Be2SSe (I-42d), ε = +1.6% along [100], all other strain components zero
functional: r²SCAN
strain energy: 1.757 meV per atom
tension-positive uniaxial stress: 2.332 GPa

ZrRhPtPd (Pmmm)
functional: r2SCAN+SOC
formation energy per atom: -0.91 eV atom⁻¹

Ga2Al3Sb5 (I-4m2)
functional: PET-OMat-S+D3(BJ) (machine-learned potential)
formation energy per atom: -0.07 eV atom⁻¹

ScCuPb (F-43m)
functional: PET-MAD-S 1.6 (machine-learned potential)
Hill-averaged shear modulus G_H: 44.24 GPa
Young's modulus (Voigt–Reuss–Hill average): 111.5 GPa
c11: 131.2 GPa
c12: 50.95 GPa
c44: 47.23 GPa
VRH Poisson's ratio: 0.261

RhPt (R-3m)
functional: DFT-LDA
density of electronic states g(E) within roughly 0.2 eV on either side of the Fermi level: 1.627 states/eV per atom
average band velocity magnitude at E_F: 4.401 10⁵ m/s
isotropically averaged Drude plasma energy: 8.902 eV
intraband plasma frequency ω_p (E ∥ ab): 8.712 eV
unscreened plasma frequency along c: 9.270 eV
ρ_0λ averaged over transport directions: 3.424 10⁻¹⁶ Ω m²

SrMgPdSnGe (C2221)
functional: PET-OMat-S (machine-learned potential)
formation energy per atom: -0.57 eV atom⁻¹

Cu2ZnGeTe4 (I-42m), -1.5% axial strain in the [110] direction
functional: HISS
calculated VBM–CBM gap: 0.69 eV

Ti3Al (P63/mmc)
functional: PET-OMAD-S (machine-learned potential)
c11: -842.8 GPa
c12: 1099 GPa
c13: 72.18 GPa
c33: 187.7 GPa
c44: 6.62 GPa
experiment: C11 = 183.2 GPa (single crystal, rectangular parallelepiped resonance), C12 = 89 GPa (single crystal, rectangular parallelepiped resonance), C13 = 62.6 GPa (single crystal, rectangular parallelepiped resonance), C33 = 218.7 GPa, C44 = 64.1 GPa (single crystal, rectangular parallelepiped resonance)

Na3Ag2AuF6 (C2/m)
functional: AM05
calculated VBM–CBM gap: 2.05 eV

MoVB4 (P6/mmm)
functional: PET-MAD-S 1.6 (machine-learned potential)
formation energy per atom: -0.54 eV atom⁻¹

Mg2CdO3 (P-3m1)
functional: vdW-DF3-opt1
V/N: 10.6 Å3/atom

HfZr2S4Se2 (Cm)
functional: HSE06+D3
calculated density: 4.975 g/cm3
⟨d_NN⟩: 2.565 angstrom
cell parameter a: 6.376 angstrom
cell length b: 11.05 angstrom
unit cell dimension c: 6.133 angstrom
lattice parameter β (conventional cell): 90.02 deg

TlSnF3 (R-3)
functional: MVS
harmonic mean of the directional hole effective masses: 2.668 m_0

CsRb2Na3Bi2 (R-3m)
functional: MACE-MPA-0 (machine-learned potential)
formation energy per atom: -0.33 eV atom⁻¹

AgLi4NBr2 (R-3m)
functional: MACE-MPA-0 (machine-learned potential)
B_0: 35 GPa

NaSe (P-1)
functional: HSE
calculated minimum direct band gap: 2.048 eV